- As2Se3 (C2/m): RPBE+D3 atomic volume 25 Å³ per atom; vs experiment: volume 23.13 Å³/atom (diffraction)
- orthorhombic MnFeCoNi (Pmm2, no. 25): PBEsol DOS within ~0.2 eV of E$_F$ 1.215 states/eV per atom, average v$_F$ 2.255 10⁵ m/s, spin polarization P close to the Fermi level 30.99 %, maximum spin magnetic moment on a single atom 2.126 Bohr magnetons